{"compound": "La2Co2ZnCd", "space_group": "P-3m1", "system": "on the lattice of La2Pd2ZnCd", "method": "DFT-r2SCAN", "D(E) averaged from about 0.4 eV below to about 0.4 eV above E_F [states/eV per atom]": 1.171, "spin polarisation near the Fermi level [%]": -39.28, "maximum spin magnetic moment on a single atom [μ_B]": 1.708}
{"compound": "SnAu₄Sc", "space_group": "F4̄3m", "system": "keeping the ScCu₄Sn lattice", "method": "revTPSS", "D(E) averaged from about 0.2 eV below to about 0.2 eV above E_F [states/eV per atom]": 0.598}
{"compound": "AlLu₃O₆", "space_group": "R3", "system": "P = 9 GPa", "method": "DFT-r2SCAN", "cell parameter a [angstrom]": 5.385, "c [angstrom]": 13.78, "density ρ [g/cm^3]": 9.324, "avg. NN distance r_NN [angstrom]": 1.983}
{"compound": "L10 NiPt", "space_group": "P4/mmm", "system": "+2.4% biaxial strain in the (100) plane, other dimensions held", "method": "WC", "D(E) averaged from about 0.2 eV below to about 0.2 eV above E_F [states/eV per atom]": 1.567, "avg. Fermi velocity v_F [10⁵ m/s]": 3.057, "spin polarisation near the Fermi level [%]": -49.54, "maximum spin magnetic moment on a single atom [μ_B]": 0.719, "lab value": "unstrained Ni0.5Pt0.5 (alloy, Fm-3m): ordered moment 0.28 μB (for Ni, magnetic diffuse neutron scattering)"}
{"compound": "CrTe2", "space_group": "Pnnm", "system": "-1% biaxial strain in the (001) plane", "method": "DFT-HSE06", "remark": "not the ground state", "theoretical band gap E_g [eV]": 0.00}
{"compound": "Al₂Cu₃AgIr₂", "space_group": "R3m", "method": "optB88-vdW", "D(E) averaged from about 0.2 eV below to about 0.2 eV above E_F [states/eV per atom]": 0.430}
{"compound": "C10H10Br2O2", "space_group": "Cc", "system": "at 2 GPa", "method": "rVV10", "volume per atom [Å³ per atom]": 9.7, "lab value": "C10H10Br2O2 (Cc) at ambient pressure: volume 11.84 Å³/atom (295 K, diffraction)"}
{"compound": "TaYS₄", "space_group": "P2/m", "method": "BEEF-vdW", "remark": "doubtful", "average electron effective mass [m_0]": 0.41}
{"compound": "CrFeSe2F2", "space_group": "Pm", "method": "DFT (LDA)", "magnetization M [μB/atom]": 0.98}
{"compound": "CoTi", "space_group": "Pnma", "method": "HISS", "remark": "doubtful: it relaxed to a cell whose proportions differ from the given one's by over 8%", "D(E) averaged from about 0.2 eV below to about 0.2 eV above E_F [states/eV per atom]": 0.276}
{"compound": "AgNaO₂", "space_group": "Pmmm", "method": "LDA (VWN)", "remark": "doubtful: the gap is so narrow that the bands may be inverted", "average electron effective mass [m_0]": 0.58}
{"compound": "Sc2CoGa", "space_group": "P4/mmm", "method": "DFT (LDA)", "C13 [GPa]": 94.06, "C33 [GPa]": 133.6, "C44 [GPa]": 59.70, "maximum spin magnetic moment on a single atom [μ_B]": 0.000, "polycrystalline Poisson's ratio ν (Hill average)": 0.329, "longitudinal sound velocity v_l (polycrystalline) [km s⁻¹]": 5.465}
{"compound": "CoBiO₃", "space_group": "R3m", "method": "optB88-vdW", "magnetization M [μB/atom]": 0.29}
{"compound": "Ni₃PtFe₂Re₄", "space_group": "P4mm", "method": "PBEsol+DMFT", "largest lasting magnetic moment of any d shell in the paramagnetic regime [μ_B]": 1.680, "highest instantaneous on-site magnetic moment of the d electrons [μ_B]": 2.212}
{"compound": "NpSbTe", "space_group": "P4/nmm", "method": "DFT-PBEsol", "ΔH_f [eV/atom]": -0.45}
{"compound": "Hf2ZrTi3Sn3", "space_group": "Amm2", "method": "DFT-r2SCAN", "D(E) averaged from about 0.2 eV below to about 0.2 eV above E_F [states/eV per atom]": 0.564, "arithmetic mean of the Voigt and Reuss shear moduli [GPa]": 57.12, "polycrystalline Young's modulus (Hill) [GPa]": 148.1, "polycrystalline Poisson's ratio ν (Hill average)": 0.297, "longitudinal sound velocity v_l (polycrystalline) [km s⁻¹]": 4.819, "shear sound speed (polycrystalline) [km s⁻¹]": 2.591}
{"compound": "palmierite-type Ba3Nb2O8", "space_group": "R-3m", "system": "-0.5% biaxial strain in the (0001) plane", "method": "DFT-HSE06", "theoretical direct gap E_g,dir [eV]": 6.263}
{"compound": "RaAs₂O₆", "space_group": "P3̄1m", "system": "uniaxial [11̄00] strain of +2.4%, laterally clamped", "method": "DFT-PBEsol", "theoretical band gap E_g [eV]": 2.91}
{"compound": "Zn₂Cd₂Se₃Te", "space_group": "C2", "system": "+1% biaxial strain in (001), no Poisson relaxation", "method": "DFT-HSE06", "theoretical band gap E_g [eV]": 1.62}
{"compound": "ZrRhAu", "space_group": "I4mm", "method": "revTPSS", "theoretical band gap E_g [eV]": 0.00}
{"compound": "SnInSc", "space_group": "Cmcm", "method": "DFT-r2SCAN", "volume per atom [Å³ per atom]": 23.3}
{"compound": "AlGaInScAs₄", "space_group": "Pm", "system": "P = 2 GPa", "method": "GLLB-SC", "average electron effective mass [m_0]": 0.12}
{"compound": "Al₃Ni₂Ru₄Ti₃", "space_group": "P3̄m1", "system": "P3̄m1 ordering, 33% unlike pairs", "method": "LAK", "remark": "doubtful: it includes the strain energy of another functional's geometry", "ΔH_f [eV/atom]": -0.83}
{"compound": "NdNi4Sn", "space_group": "Cmmm", "method": "DFT-PBEsol", "density ρ [g/cm^3]": 9.129, "avg. NN distance r_NN [angstrom]": 2.518, "cell parameter a [angstrom]": 5.045, "b-axis length [angstrom]": 8.809, "c [angstrom]": 4.074, "mean bond length between the Sn site and its 8 nearest neighbours [angstrom]": 2.583}